Crystal, Space group, System, Functional, Remark, Result, measured
Sm2ZnVO6, P4/mmm, -, GGA-PBEsol, -, magnetic moment 1.1 μB per atom, -
rutile magnesium fluoride, P4_2/mnm, -, WC, without LO-TO splitting, ω_max(Γ) 510 cm⁻¹, highest zone-centre phonon = 515 cm⁻¹ (polarized Raman scattering at room temperature)
Ti3Co3GeSi2, P-6, -, rVV10, -, electronic density of states near the Fermi level (within about 0.2 eV) 0.841 states/eV per atom, -
hcp thulium, P6_3/mmc, "uniaxial strain ∥ [11-20]: -3%, transverse dimensions constant", GGA-PBEsol, -, average nearest-neighbor distance 3.414 Å; minimum first-shell distance around Tm 3.414 Å; distance from Tm to its farthest first-shell neighbor 3.517 Å, -
MgCdZn2O4, R3m, -, GGA-PBE, -, mh* (harmonic average over directions) 0.580 m0, -
Sc3TiN4, Pm-3m, "+3% uniaxial strain along [111], other dimensions held", GGA-PBEsol, -, average nearest-neighbor distance 2.218 Å; minimum first-shell distance around Sc 2.218 Å; distance from Sc to its farthest first-shell neighbor 2.218 Å, -
TiSe2O6, P2_1/c, under biaxial strain of +1.5% in the (100) plane, GGA-PBE, -, cell parameter a 4.924 Å; b 8.603 Å; c 7.232 Å; density 3.598 g/cc; average nearest-neighbor distance 1.748 Å; minimum first-shell distance around Ti 1.955 Å, "TiSe2O6 (P21/c): a = 4.741, b = 8.255, c = 6.755 Å (crystal structure determination, on the paper's own axes)"
2H-aluminum phosphide, -, -, GGA-PBEsol, -, polycrystalline transverse sound velocity 4.339 km s⁻¹; Debye temperature (elastic) 526.4 K, AlP (F-43m): Debye temperature = 687 K (300 K)
Fe5Co4Pd, P4/m, uniaxially strained by -1.6% along [110], GGA-PBEsol, -, electronic density of states near the Fermi level (within about 0.2 eV) 0.795 states/eV per atom; electron spin polarization in an energy window around EF -58.52 %; maximum site-projected spin moment 2.738 μ_B; uniaxial tensile stress (negative in compression) 0.138 GPa, -
PbSi2CGe2, Cm, on the lattice of SnSi2CGe2, r²SCAN, -, average nearest-neighbor distance 2.138 Å; average distance from the Pb site to its first coordination shell 2.352 Å, -
HgTiCO, P3m1, same cell size and shape as HgZrCO, GGA-PBEsol, -, "calculated direct gap Eg,dir 1.787 eV", -
Al2SeS, P-6m2, -, r2SCAN+rVV10, -, calculated bandgap 1.5 eV, -
TiSnS2Se2, P3m1, -, MACE-MPA-0+D3(BJ) (machine-learned potential), -, average volume per atom 22 Å3/atom, -
Pb4Sn2Bi2O13, Imm2, -, optB88-vdW, -, mh* (harmonic average over directions) 1.768 m0, -
lithium indium oxide, P4/nmm, under biaxial strain of +0.75% in the (001) plane, PBE+D3(BJ), -, wavenumber of the lowest-lying optical phonon at the Brillouin zone centre (negative if imaginary) 52.80 cm⁻¹, -
molybdenum diselenide, -, "2D slab, same cell size and shape as MoS2", GGA-PBE, -, E_vac − E_CBM 3.8 eV, -
Ag3Pd3Sn2, Pm, -, revPBE, -, calculated bandgap 0.0 eV, -
rutile TiO2, P42/mnm, -, r2SCAN0, -, calculated bandgap 4.5 eV, band gap = 3.0 eV (rutile)
Ge3Si, P3m1, -1.5% biaxial strain in the (0001) plane, GFN1-xTB (tight binding), -, strain energy per atom 5.476 meV/atom; average in-plane stress (tensile positive) -2.494 GPa, -
In2GaSe3, -, 2D slab, WC, -, ionization energy 5.7 eV, -
TaNb4CN4, P3m1, [11-20]–[0001] shear strain: +2.25%, GGA-PBE, -, electronic density of states near the Fermi level (within about 0.2 eV) 0.308 states/eV per atom; strain energy per atom 3.187 meV/atom; σ_shear 4.105 GPa, -
Cd6SSe2Te3, P3m1, -, PET-OMat-S (machine-learned potential), -, elastic stiffness c44 11.88 GPa, -
51R-silicon carbide, -, uniaxially strained by -0.75% along [0001], GGA-PBEsol, -, average volume per atom 10 Å3/atom, "unstrained SiC (51-layer polytype, R3m): volume = 10.34 Å³/atom (diffraction)"
tetragonal lead titanate, -, "+2% equibiaxial strain in (001), other strain components zero", PET-OMat-S (machine-learned potential), doubtful: it relaxed to a cell whose proportions differ from the given one's by over 8%, strain energy per atom 8.513 meV/atom; average in-plane stress (tensile positive) 4.570 GPa, -